Computed values

orthorhombic ordered Hf0.5Zr0.5NbO4 in Amm2, no. 38 by DFT-PBEsol → volume 10.6 Å³/atom
trigonal TiSi3O8 in P3, no. 143 by rigid-ion Morse (force field) → volume 17.9 Å³/atom
hexagonal GaGeN2 in P6_3/mmc, no. 194 by DFT-PBEsol → volume 11.8 Å³/atom
cubic lead(II) zirconate in Pm-3m, no. 221 by BLYP → energy of formation -2.64 eV/atom
rhombohedral ordered In0.25Ga0.75As0.5Sb0.5 in R3m, no. 160 by DFT (r2SCAN) → calculated band gap 0.00 eV
orthorhombic Y3Mn6Pb5 in Immm, no. 71 by DFT-PBE → largest spin moment on one atom 2.840 μB
orthorhombic ScCoSi in Pnma, no. 62 by DFT (LDA) → lattice constant a 6.361 Å, lattice constant b 3.936 Å, lattice constant c 6.623 Å, density 5.287 g/cm³, mean distance to the nearest neighbour 2.404 Å; vs measured: a = 6.401 Å (powder, Guinier X-ray diffraction, on the paper's own axes)
PdAgCu2 in P4/mmm, +1.5% biaxial strain in the (001) plane, other dimensions held by EAM (force field) → energy relative to the unstrained cell 5.290 meV/atom, mean in-plane stress, positive in tension 3.869 GPa
trigonal ordered In0.5Ga0.5Sb in P3m1, no. 156, -1.5% [1-100] uniaxial strain by DFT-PBE → energy relative to the unstrained cell 1.375 meV/atom, uniaxial stress, positive in tension -0.852 GPa
rhombohedral AgBiSeTe in R3m, no. 160, (11-20) in-plane biaxial strain of -2.4% by DFT-PBEsol → hole mass (harmonic mean over directions) 0.249 m_e, energy relative to the unstrained cell 3.471 meV/atom, mean in-plane stress, positive in tension -0.653 GPa
scandium orthoaluminate perovskite in Pnma, no. 62, (001) in-plane biaxial strain of +2.4% by DFT-PBE → longest distance from Al to its first shell of neighbours 1.982 Å, strain normal to the (001) plane -1.561 %
orthorhombic zinc germanium dinitride by PET-OMat-S (machine-learned potential) → energy relative to the Ima2 structure -423.1 meV/atom